First-principles data

Formula & Symmetry & System & Functional & Remark & Result & observed \\
\hline
NiWO4 & P2/c & - & GGA-PBEsol & - & calculated electronic band gap 0.32 eV & band gap = 3.0 eV (monoclinic wolframite, powder, 300 K, optical absorption) \\
KLiNb2O6 & R3 & - & GGA-PBE & doubtful & harmonic average of the effective mass of holes over crystal directions 2.005 m₀ & - \\
monoclinic Mg$_3$SeTe$_2$ & C2/m & - & PET-MAD-S 1.6 (machine-learned potential) & - & bulk modulus B 50 GPa & - \\
monoclinic InSc$_3$O$_6$ & Cm & - & RPBE & - & average electron effective mass 0.74 m₀ & - \\
AlMoN2 & P-3m1 & - & PET-OMat-S (machine-learned potential) & - & C44 199.5 GPa; Poisson's ratio (Hill) 0.221; longitudinal wave velocity of the polycrystalline aggregate 9.076 km s⁻¹; transverse sound velocity v$_t$ of the polycrystalline aggregate 5.435 km s⁻¹; Θ$_D$ (elastic) 851.0 K & - \\
monoclinic ordered Hf$_{0.5}$Zr$_{0.5}$O$_2$ & Pc & ε_[010] = +1%, uniaxial & AM05 & - & total energy per atom referenced to zero strain 1.043 meV per atom; uniaxial stress σ (positive in tension) 3.247 GPa & - \\
cubic MoTe$_2$ & Pa$\bar{3}$ & - & r²SCAN & - & calculated electronic band gap 0.00 eV & MoTe2 (2H hexagonal, P63/mmc): band gap = 0.83 eV \\
RuNiCu2 & Cm & - & PET-OMat-S (machine-learned potential) & without LO-TO splitting & highest optical phonon frequency at Γ 271 cm⁻¹ & - \\
Zr3S4 & Cmmm & +1.5% biaxial strain in the (100) plane & GFN1-xTB (tight binding) & - & N(E) within ~0.2 eV of E$_F$ 3.617 states/eV per atom; mean in-plane stress (negative in compression) 1.197 GPa & - \\
tetragonal Fe$_2$Co$_2$N & P4/mmm & - & GGA-PBE & - & N(E) within ~0.2 eV of E$_F$ 0.891 states/eV per atom; near-E$_F$ spin polarization -54.82 %; highest spin magnetic moment among all atomic sites 2.212 Bohr magnetons & - \\
BiSbSe2Te & R3m & -0.75% biaxial strain in the (0001) plane & PBE+D3(BJ) & - & total energy per atom referenced to zero strain 0.802 meV per atom; mean in-plane stress (negative in compression) -0.595 GPa & - \\
tetragonal KGdSn$_2$O$_6$ & P4/mmm & - & MACE-MPA-0 (machine-learned potential) & - & bulk modulus B 152 GPa & - \\